## C49 titanium disilicide, biaxial ε<sub>∥</sub> = -1%, (100) plane
HISS results
theoretical bandgap energy: 0.0 eV
expt.: unstrained TiSi2 (C49, Cmcm): band gap = 0 eV (metallic, no gap)

## SnGe<sub>3</sub>S<sub>2</sub>Se<sub>2</sub> [No. 160], under 6 GPa pressure
rev-vdW-DF2 results
theoretical bandgap energy: 0.0 eV

## zirconium(IV) nitride [No. 62]
Hartree-Fock+SOC results
theoretical bandgap energy: 8.6 eV
expt.: band gap = 1.8 eV (optical absorption)

## In<sub>2</sub>Ge<sub>2</sub>S<sub>7</sub> [No. 227]
WC results
theoretical bandgap energy: 0.0 eV

## NaScO2 [R-3m], at 12 GPa
hybrid DFT (HSE06) results
theoretical bandgap energy: 0.0 eV

## TiHfGa6 [P4/mmm]
hybrid DFT (HSE06) results
theoretical bandgap energy: 0.0 eV

## strontium nitride chloride [No. 194]
evGW@r²SCAN results
theoretical bandgap energy: 3.5 eV

## sphalerite zinc telluride
DD-r²SCANH results
theoretical bandgap energy: 2.4 eV
expt.: band gap = 2.28 eV (cubic, 300 K, direct)

## Ba<sub>2</sub>ZrGeO<sub>6</sub> [No. 225], lattice fixed to that of Ba<sub>2</sub>ZrSnO<sub>6</sub>
GW (G0W0@r²SCAN) results
theoretical bandgap energy: 4.9 eV

## Zn2Cd2STe3 [C2]
HSEsol+SOC results
theoretical bandgap energy: 1.5 eV

## Ti<sub>3</sub>Rh<sub>2</sub>Pt [No. 123], lattice fixed to that of Sc<sub>3</sub>Rh<sub>2</sub>Pt
DFT (r2SCAN) results
theoretical bandgap energy: 0.0 eV

## Ge<sub>4</sub>SSe<sub>2</sub>Te [No. 160]
optB88-vdW results
theoretical bandgap energy: 0.4 eV

## γ-titanium aluminide [No. 123]
PBEsol+DMFT results
theoretical bandgap energy: 0.0 eV
expt.: TiAl (phase not stated): band gap = 0 eV (metallic, no gap)

## RuAsTe [No. 14]
hybrid DFT (HSE06) results
theoretical bandgap energy: 0.9 eV

## Sr<sub>4</sub>CdS<sub>5</sub> [No. 139]
evGW@r²SCAN results
theoretical bandgap energy: 2.9 eV

## Cs2CaCd2Se4 [C2/m]
evGW0@r²SCAN results
theoretical bandgap energy: 3.0 eV